Simulation summary

## CdK4As2 [No. 166]
r²SCAN results
density: 2.583 g/cm³
mean distance to the nearest neighbour: 2.994 Å
lattice constant a: 5.787 Å
lattice constant c: 27.83 Å
mean distance from As to its nearest neighbour: 2.482 Å
experiment: a = 5.797, c = 27.724 Å (diffraction)

## Li2TaNbO6 [R3]
GGA-PBE results
density: 5.879 g/cm³
mean distance to the nearest neighbour: 1.940 Å
lattice constant a: 5.187 Å
lattice constant c: 13.96 Å
mean distance from Nb to its 3 nearest neighbours: 1.903 Å
mean distance from Ta to its 3 nearest neighbours: 1.913 Å

## Mg2SeS [No. 123]
GGA-PBE results
density: 3.415 g/cm³
mean distance to the nearest neighbour: 2.685 Å
mean distance from S to its 6 nearest neighbours: 2.687 Å
mean distance from Se to its 6 nearest neighbours: 2.687 Å

## Ga3AlAsP3 [No. 160]
GGA-PBEsol results
density: 4.033 g/cm³
mean distance to the nearest neighbour: 2.374 Å
lattice constant a: 7.779 Å
lattice constant c: 9.523 Å
mean distance from P to its 4 nearest neighbours: 2.368 Å
mean distance from As to its 4 nearest neighbours: 2.424 Å

## CuAu-ordered GaInP2 [No. 115]
GGA-PBEsol results
density: 4.515 g/cm³
mean distance to the nearest neighbour: 2.418 Å
mean distance from In to its 4 nearest neighbours: 2.523 Å
mean distance from Ga to its 4 nearest neighbours: 2.383 Å

## Os4ScLu [No. 186]
r²SCAN results
density: 16.03 g/cm³
mean distance to the nearest neighbour: 2.714 Å
lattice constant a: 5.198 Å
lattice constant c: 8.686 Å
mean distance from Lu to its 16 nearest neighbours: 3.101 Å
mean distance from Sc to its 16 nearest neighbours: 3.101 Å

## Cs2Zn2B2AsP3O16 [P1]
LDA results
density: 3.875 g/cm³
mean distance to the nearest neighbour: 1.656 Å
lattice constant a: 7.418 Å
lattice constant b: 7.776 Å
lattice constant c: 7.917 Å
mean distance from P to its 4 nearest neighbours: 1.540 Å

## NbLaPb2S2O4 [No. 25]
GGA-PBEsol results
density: 6.208 g/cm³
mean distance to the nearest neighbour: 2.160 Å
lattice constant a: 4.160 Å
lattice constant b: 7.823 Å
lattice constant c: 6.364 Å
mean distance from O to its nearest neighbour: 1.962 Å

## In2Zn2Se3S [No. 123]
r²SCAN results
density: 6.161 g/cm³
mean distance to the nearest neighbour: 2.765 Å
lattice constant a: 5.530 Å
lattice constant c: 5.547 Å
mean distance from In to its 6 nearest neighbours: 2.768 Å
mean distance from Zn to its 6 nearest neighbours: 2.768 Å

## NbTa [No. 221]
GGA-PBEsol results
density: 12.93 g/cm³
mean distance to the nearest neighbour: 2.837 Å
mean distance from Ta to its 8 nearest neighbours: 2.837 Å
mean distance from Nb to its 8 nearest neighbours: 2.837 Å

## PtSeS [No. 14]
GGA-PBEsol results
density: 7.950 g/cm³
mean distance to the nearest neighbour: 2.303 Å
lattice constant a: 8.210 Å
lattice constant b: 5.515 Å
lattice constant c: 5.660 Å
β of the conventional cell: 93.62 °

## CdSr3Ba2O6 [No. 25]
GGA-PBEsol results
density: 5.919 g/cm³
mean distance to the nearest neighbour: 2.507 Å
lattice constant a: 3.647 Å
lattice constant b: 5.231 Å
lattice constant c: 10.97 Å
mean distance from Sr to its 6 nearest neighbours: 2.578 Å

## γ-silicon nitride
GGA-PBEsol results
density: 4.009 g/cm³
mean distance to the nearest neighbour: 1.807 Å
lattice constant a: 7.746 Å
mean distance from Si to its 4 nearest neighbours: 1.846 Å
experiment: density = 4 g/cm³ (γ), a = 7.738 Å (cubic spinel (gamma), powder, quoted from earlier experiment)

## VNbTa2O10 [No. 6]
GGA-PBEsol results
density: 4.781 g/cm³
mean distance to the nearest neighbour: 1.817 Å
lattice constant a: 5.576 Å
lattice constant b: 3.498 Å
lattice constant c: 11.86 Å
β of the conventional cell: 91.26 °

## Ir2Fe2LaAs12 [No. 12]
GGA-PBE results
density: 8.269 g/cm³
mean distance to the nearest neighbour: 2.437 Å
lattice constant a: 12.03 Å
lattice constant b: 8.500 Å
lattice constant c: 8.513 Å
β of the conventional cell: 134.9 °

## VTa2NbSe8 [No. 2]
r²SCAN results
remark: not the ground state
density: 7.091 g/cm³
mean distance to the nearest neighbour: 2.543 Å
lattice constant a: 6.469 Å
lattice constant b: 6.790 Å
lattice constant c: 6.798 Å
mean distance from V to its 6 nearest neighbours: 2.570 Å